Calculated properties

compound & symmetry & system & method & remark & result & expt. \\
\hline
C54 TiSi2 & Fddd & +1.5% uniaxial strain along [100] & PBE & - & a-axis lattice constant 4.881 angstrom; b-axis length 8.256 angstrom; cell parameter along the c axis 8.553 angstrom; volumetric mass density 4.010 g/cm³; average distance from each atom to its closest neighbor 2.549 angstrom; shortest Ti nearest-neighbour distance 2.564 angstrom & TiSi2 (Fddd): a = 4.8, b = 8.27, c = 8.55 Å (quoted from Rosenkranz and Frommeyer, on the paper's own axes); unstrained TiSi2 (orthorhombic, Fddd): density = 4 g/cm³ \\
TiVO$_4$ & #7 & - & PBEsol & - & a-axis lattice constant 5.414 angstrom; b-axis length 4.561 angstrom; cell parameter along the c axis 5.399 angstrom; volumetric mass density 4.480 g/cm³; average distance from each atom to its closest neighbor 1.854 angstrom; lattice parameter β (conventional cell) 115.1 ° & - \\
ZrTi$_2$Nb$_2$N$_5$ & #160 & - & r2SCAN & doubtful: the k-mesh, or the interpolation on it, may be too coarse & density of states within about 0.2 eV of the Fermi energy 0.430 states/eV per atom & - \\
MoSn$_2$ & #139 & - & PBEsol & - & lowest q = 0 optical phonon frequency ν$_{opt}$ (minus sign if imaginary) 151.5 1/cm & - \\
InBi & P4/nmm & +1.5% biaxial strain in the (001) plane & LDA & - & density of states within about 0.2 eV of the Fermi energy 0.315 states/eV per atom & - \\
ZrMoN2 & R-3m & - & PBEsol & - & volumetric mass density 8.292 g/cm³; average distance from each atom to its closest neighbor 2.203 angstrom; a-axis lattice constant 3.165 angstrom; cell parameter along the c axis 14.91 angstrom; average distance from the Zr site to its 6 nearest neighbors 2.222 angstrom & - \\
ordered TaW$_{0.5}$Mo$_{0.5}$S$_4$ & #25 & - & PBE & - & density of states within about 0.4 eV of the Fermi energy 0.330 states/eV per atom & - \\
ordered Ge$_{0.5}$Si$_{0.5}$O$_2$ & #65 & - & SevenNet-l3i5 (machine-learned potential) & without LO-TO splitting & highest Γ-point phonon frequency 851 1/cm & - \\